Formula; Symmetry; System; lab value; Functional; Remark; Calculated largest energy gap near the Fermi level [eV]; Calculated occupied-unoccupied gap [eV]
Ag3PSe4; P-43n, cubic; -; -; DD-r²SCANH; -; 1.090; 1.090
Al4GaP4As; Cm, monoclinic; -; -; HSE06; -; 2.183; 2.183
MgMoO4 (magnesium molybdate); Cmcm, orthorhombic; -; MgMoO4 (C2/m): optical gap 4.97 eV (the energy at which the edge's Urbach tails converge, from 100 to 500 K, by optical absorption, on a single crystal); DSH; -; 7.534; 7.534
Zn2Cd4S5Se; P3m1, trigonal; Sb_Cd (site 1 of 4), 1/12 substitution; -; PBEsol; doubtful: the moment doesn't fit the electron count, so bands are partly filled on this k-mesh; 0.986; 0.000
Cd4S3Se; Pm, monoclinic; neutral Va_Cd (site 2 of 4), calculated in a cell of 32 atoms; -; optB88-vdW; -; 1.052; 0.000
VBaS2O8; R-3, rhombohedral; neutral Va_S, calculated in a cell of 36 atoms; -; r²SCAN+D3(BJ); -; 1.549; 1.549
Zn2CdO3; I-4m2, tetragonal; -; -; TASK; -; 1.323; 1.323
beta-germanium(IV) nitride; -; -; -; mBJ; -; 3.341; 3.341